Simulation summary

Compound	Space group	Case	Functional	Volume [Å3/atom]	experimental value
SnMg2GeO6	Cm	+1.6% biaxial strain in the (100) plane	PBEsol	12.0	-
InAl2GaO6	R3	+3% biaxial strain in the (0001) plane	PET-OMAD-S+D3(BJ) (machine-learned potential)	9.9	-
ordered MgS0.5Se0.5	P3m1	-	PBEsol	24.3	-
ordered Zr0.5Ti0.5O2	Cm	+1.6% uniaxial strain along [010]	rigid-ion Morse (force field)	13.8	-
Ga2BAs3	P3m1	+1% biaxial strain in the (0001) plane	r2SCAN	20.2	-
KGeAsBr2	P-6m2	at 1.5 GPa	PBE	31.4	-
Hg2ZnS2Se	P3m1	-3% uniaxial strain along [1-100]	r²SCAN+rVV10	24.2	-
ordered W0.5Mo0.5S2	P-6m2	+0.5% uniaxial strain along [0001]	rev-vdW-DF2	18.0	-
V2NiS4	C2/m	-	PBE	14.8	-
HgCuNa	P-6m2	-	PBE	21.6	-
NiFeP2Br2	Pm	at 9 GPa	PBEsol	15.3	-
Pt4SSe4Te3	Pm	-	r²SCAN+D3(BJ)	21.9	-
ZnIn2SnO6	P-6m2	-	MACE-MPA-0 (machine-learned potential)	13.2	-
MoP	P63/mmc	-	PET-OMat-S (machine-learned potential)	14.5	MoP (P-6m2): volume 14.35 Å³/atom (diffraction)
ZrBa2Si2O8	P4bm	+1.5% biaxial strain in the (001) plane	PBE	16.0	-
Bi2InTl	P4/mmm	-	PET-MAD-S 1.6 (machine-learned potential)	31.0	-
AgScI4	P2/m	-	PET-OMat-S+D3(BJ) (machine-learned potential)	33.8	-
NiCo2Si6	I4/mmm	+1.2% biaxial strain in the (001) plane	PBE	13.1	-
ordered Hf0.5Ti0.5N	P4/mmm	at 6 GPa	PBEsol	10.2	-
ordered PdSe0.75S1.25	R3	-1.6% biaxial strain in the (0001) plane	r2SCAN	18.2	-
Au2P3	C2/m	at 6 GPa	LDA	17.2	Au2P3 (C2/m) at ambient pressure: volume 18.77 Å³/atom (diffraction)
spinel CdGa2O4	Fd-3m	-	MACE-MPA-0 (machine-learned potential)	11.9	-
Ca3AsP	Pm-3m	-	PET-OMAD-S (machine-learned potential)	30.8	-
NbVSe5	Cm	-	WC	27.8	-